1. FeBr3 [R-3, no. 148]: r²SCAN+rVV10 net magnetic moment 1.25 μB per atom
2. FeTaN2 (11-20) [P-6m2, no. 187], 7.4 Å film: PBE net magnetic moment 0.71 μB per atom
3. YCo2Au2As2 [Pm, no. 6]: PBE net magnetic moment 0.04 μB per atom
4. NiFe, (110)-oriented film, about 9 Å thick ({100} on the underlying cubic axes), with Al for the outermost Fe: PBE net magnetic moment 0.95 μB per atom
5. Au, (111)-oriented film, about 9 Å thick, with Fe for the outermost Au: PBE net magnetic moment 0.75 μB per atom
6. VRu2IrO8 [Pm, no. 6]: BLYP net magnetic moment 0.04 μB per atom
7. EuCo2Si2 [I4/mmm, no. 139]: PBE net magnetic moment 1.36 μB per atom
8. Ti2CrN3 (001) [Immm, no. 71], 8.8 Å film: PBEsol net magnetic moment 0.34 μB per atom
9. hcp Co [P63/mmc], (0001) surface, 6.0 Å film: PBE net magnetic moment 1.73 μB per atom
10. CrRu2O6, isolated sheet: LDA (remark: doubtful) net magnetic moment 0.06 μB per atom
11. PdNi, (110) film, about 9 Å thick ({100} on the underlying cubic axes): r2SCAN net magnetic moment 0.63 μB per atom
12. CoCu2 [I4/mmm, no. 139]: r2SCAN net magnetic moment 0.57 μB per atom
13. SrTi2B2O7 [R32, no. 155]: PBEsol net magnetic moment 0.17 μB per atom
14. rutile MnF2 (001), 6.6 Å film: PBEsol (remark: not the ground state) net magnetic moment 1.67 μB per atom
15. VOTe (100) [Cmmm, no. 65], 12.8 Å film: r2SCAN net magnetic moment 0.41 μB per atom
16. Ni, (0001)-oriented film, about 10 Å thick, with Au for the outermost Ni: vdW-DF2 net magnetic moment 0.34 μB per atom
17. cubic double perovskite Sr2NiWO6: r2SCAN net magnetic moment 0.20 μB per atom
18. Pr [P63/mmc]: PBEsol+U net magnetic moment 2.27 μB per atom
19. NiAs-type CrSb (10-10), 7.0 Å film: r2SCAN (remark: doubtful: a reported test of magnetic order or of stability may not show what is said of it) net magnetic moment 1.54 μB per atom
20. LaFeO3 [Pm-3m, no. 221]: HSEsol net magnetic moment 1.00 μB per atom [measured: LaFeO3 (orthorhombic perovskite, Pnma): saturation moment per atom 0.0088 μB (single crystal, in a saturating field, weak ferromagnetic moment of canted antiferromagnet)]
21. CoCu [P-6m2], (11-20) surface, 5.0 Å film: PBE net magnetic moment 0.88 μB per atom
22. FeCoP [P-62m, no. 189]: revPBE net magnetic moment 0.69 μB per atom
23. CrFeRh2 (110) [Pmmm, no. 47], 4.2 Å film: PBEsol (remark: doubtful) net magnetic moment 0.25 μB per atom
24. MnSbS2Br [C2/m, no. 12]: PBE net magnetic moment 1.00 μB per atom
25. CeCuBi [F-43m, no. 216]: PBE net magnetic moment 0.28 μB per atom
26. VNiP (110) [F-43m, no. 216], 7.6 Å film: PBEsol net magnetic moment 0.38 μB per atom
27. Heusler Ni2MnSn [Fm-3m, no. 225]: PBEsol net magnetic moment 0.98 μB per atom [measured: saturation moment per atom 1.012 μB (saturation magnetisation)]
28. CuMnAs (100) [P4/nmm, no. 129], 5.3 Å film: PBE (remark: not the ground state) net magnetic moment 1.16 μB per atom
29. Hf2TiVO8 [C222, no. 21]: PBEsol net magnetic moment 0.08 μB per atom
30. Fe5Ni2 [C2/m, no. 12]: PBEsol net magnetic moment 1.85 μB per atom
31. VO2, (100)-oriented film, about 11 Å thick, with Se for the outermost O: LDA net magnetic moment 0.34 μB per atom
32. CoAg (10-10) [R-3m, no. 166], 6.3 Å film: LDA net magnetic moment 0.87 μB per atom